Formula  Symmetry  System  Theory  Remark  Result  measured
SrNdZnTaO6  F-43m  -  DFT-PBE  not the ground state  a 8.044 Å; ρ_calc 7.327 g/cc; mean nearest-neighbour distance 2.156 Å  -
α-lithia  -  +3.6% biaxial strain in the (001) plane  DFT-PBE  -  strain-induced change in total energy 12.70 meV/atom; direction-averaged in-plane stress σ_ip (positive for tension) 6.983 GPa  -
KS (dipotassium disulfide)  P6̄2m, hexagonal  -  DFT-PBE  -  E_form -0.94 eV/atom  formation enthalpy -432 kJ/mol for K2S2 (powder, 298.15 K, National Bureau of Standards selected value from evaluated thermochemical measurements)
MoSSe  P6̄m2, hexagonal  +1% uniaxial strain along [0001], other dimensions held  GW (G0W0@PBE)  -  computed electronic band gap 1.13 eV  MoSSe (Janus 1H monolayer, P3m1): optical gap 1.75 eV (monolayer, 77 K, photoluminescence)
TiSn₃S₈  Cmmm, orthorhombic  at 1.5 GPa  rev-vdW-DF2  -  density of electronic states g(E) within roughly 0.4 eV on either side of the Fermi level 0.387 states/eV per atom  -
CaH₂ (calcium dihydride)  Fm3̄m, cubic  at 3 GPa  AM05  -  frequency of the lowest Γ-point optical mode (negative values denote imaginary frequencies) 737.0 cm^-1  -
B1 lithium chloride  -  +1.5% biaxial strain in the (110) plane  DFT-PBEsol  doubtful  harmonic average of the effective mass of holes over crystal directions 1.107 m_e  -
half-Heusler LiAuSb  -  -  DFT-PBEsol  -  density of electronic states g(E) within roughly 0.4 eV on either side of the Fermi level 0.389 states/eV per atom  -
WS₂ (tungsten disulphide)  -  2D form  revPBE  -  computed smallest valence-to-conduction band gap at the same k-point 1.793 eV  -
CSi9  R3m  -  DFT-PBEsol  -  E_form 0.19 eV/atom  -
Al3NSb2  Immm  -  rev-vdW-DF2  -  density of electronic states g(E) within roughly 0.2 eV on either side of the Fermi level 0.284 states/eV per atom  -
B₂Al₅As₅Sb₂  R3m, rhombohedral  -  DFT-PBEsol  -  E_form -0.16 eV/atom  -
VAsI  P6̄m2, hexagonal  -  optB88-vdW  -  density of electronic states g(E) within roughly 0.2 eV on either side of the Fermi level 0.601 states/eV per atom; spin polarization near the Fermi level 97.20 %; maximum site-projected spin moment 2.955 μB  -
rhombohedral dichromium trisulfide  -  -  DFT-PBE  not the ground state  maximum site-projected spin moment 2.801 μB  ordered moment 1.82 μB (β, for Cr, 4.2 K, Cr III site)
Mo3S5Te  -  sheet  r2SCAN+rVV10  -  m_e* 0.70 m_e  -
Ag₆InSn  P4/mmm, tetragonal  -  PET-OMat-S (machine-learned potential)  -  cell volume per atom 19.2 A^3/atom  -